Simulation summary

With PET-OMat-S (machine-learned potential), we obtain for ordered Na0.5Li0.5TaO3 (space group R32) (+3% uniaxial strain parallel to [1-100]) an atomic volume of 11.8 Å3/atom.

With PBE+D3(BJ), we obtain for GaN (gallium mononitride) an atomic volume of 11.5 Å3/atom. When it is measured, the volume is 11.52 Å³/atom (diffraction).

Calculations on baddeleyite-type TaNO (-2.4% uniaxial strain parallel to [001]) with DFT (PBE) yield an atomic volume of 10.7 Å3/atom. In experiments on unstrained TaNO (P21/c), the volume is 10.76 Å³/atom (diffraction).

Calculations on Zn2PBr (space group P3m1) with r2SCAN+D3(BJ) yield an atomic volume of 23.3 Å3/atom.

With DFT (PBEsol), we obtain for Cd3MnTe4 (space group Pmm2) an atomic volume of 32.9 Å3/atom.

Calculations on ordered Mg0.5Zn0.5S0.75Se0.25 (space group P1) (Cm-ordered, unlike-pair fraction 50%) with DFT (r2SCAN) yield an atomic volume of 21.9 Å3/atom.

Calculations on AlBNP (space group P3m1) with DFT-LDA yield an atomic volume of 12.6 Å3/atom.

With PET-OMat-S (machine-learned potential), we obtain for TiNbAlC (space group P-3m1) an atomic volume of 14.4 Å3/atom.

With rSCAN, we obtain for CoNiAl2 (space group P4/mmm) (4.5 GPa) an atomic volume of 11.2 Å3/atom.

Calculations on Co2FeAl (space group Fm-3m) with CHGNet 0.3.0 (machine-learned potential) yield an atomic volume of 11.6 Å3/atom.

With PBE+D3(BJ), we obtain for ordered WNbS1.5Se2.5 (space group Pm) an atomic volume of 19.5 Å3/atom.

Calculations on L12 SnNi3 with DFT (PBE) yield an atomic volume of 13.0 Å3/atom. Measurements on it find a volume of 13.03 Å³/atom (diffraction).

With DFT (PBE), we obtain for tetragonal CsPb2Cl5 (space group I4/mcm) (3 GPa) an atomic volume of 27.3 Å3/atom. Experimentally, CsPb2Cl5 (I4/mcm) at ambient pressure has a volume of 30.19 Å³/atom (223 K, diffraction).

With DFT (PBEsol), we obtain for Sc2InB2N5 (space group Immm) (6 GPa) an atomic volume of 9.5 Å3/atom.

Calculations on AlB5P6 (space group Cm) (+1.6% uniaxial strain parallel to [100]) with PET-OMat-S (machine-learned potential) yield an atomic volume of 13.3 Å3/atom.

Calculations on Sr2BiNbO6 (space group P4/mmm) with DFT (PBE) yield an atomic volume of 15.6 Å3/atom.

Calculations on ordered W0.375Mo0.625N (space group P-6m2) with DFT (r2SCAN) yield an atomic volume of 10.1 Å3/atom.

With PET-OMat-S (machine-learned potential), we obtain for Fe3AlSi (space group Pm-3m) an atomic volume of 14.3 Å3/atom.

With PET-OMat-S (machine-learned potential), we obtain for PdCrO2 (space group C2/m) (remark: doubtful) an atomic volume of 11.9 Å3/atom.

Calculations on In3SbP2 (space group I-4m2) (-1.5% biaxial strain in the (110) plane) with WC yield an atomic volume of 28.3 Å3/atom.

Calculations on SnGe (space group P63/mmc) with DFT (PBEsol) (remark: doubtful: it relaxed to a cell whose proportions differ from the given one's by over 8%) yield an atomic volume of 23.6 Å3/atom.

Calculations on ordered Ta1.5Nb0.5O5 (space group Pmm2) (+1% equibiaxial strain in (100)) with DFT (PBE) yield an atomic volume of 13.0 Å3/atom.

With MACE-MPA-0 (machine-learned potential), we obtain for CrNiAs (space group P-62m) an atomic volume of 13.5 Å3/atom. As measured, CrNiAs (P-62m) has a volume of 13.09 Å³/atom (diffraction).

With DFT (r2SCAN), we obtain for ZrS2 (zirconium disulphide) (space group Pca21) (-0.75% uniaxial strain parallel to [100]) an atomic volume of 20.2 Å3/atom.

With DFT (PBE), we obtain for rutile tin(IV) oxide an atomic volume of 12.8 Å3/atom. Experiment gives it a volume of 11.92 Å³/atom (diffraction).

With DFT (PBE), we obtain for L10 iron palladium an atomic volume of 13.8 Å3/atom.

With SevenNet-0 (machine-learned potential), we obtain for YPbPS (space group P4/mmm) (+1.2% biaxial strain in the (001) plane) an atomic volume of 25.0 Å3/atom.

With DFT (PBE), we obtain for ordered PbSe0.2Te0.8 (space group I4/mmm) an atomic volume of 34.4 Å3/atom.

With PET-OMAD-S (machine-learned potential), we obtain for α-gallia (-1.2% uniaxial strain parallel to [11-20]) an atomic volume of 9.7 Å3/atom. In the lab, unstrained Ga2O3 (C2/m) shows a volume of 10.44 Å³/atom (273 K, diffraction).

With DFT (PBEsol), we obtain for BaZnOS (barium zinc oxysulfide) (space group Cmcm) (-3% uniaxial strain parallel to [100]) an atomic volume of 18.8 Å3/atom. Experiment gives unstrained BaZnOS (Cmcm) a volume of 19.47 Å³/atom (240 K, diffraction).

Calculations on beta-mercury(II) sulfide with DFT (PBE) yield an atomic volume of 27.1 Å3/atom. In experiments on HgS (F-43m), the volume is 25.05 Å³/atom (diffraction).

Calculations on BaMnCu2 (space group P4/mmm) with DFT (PBE) yield an atomic volume of 20.3 Å3/atom.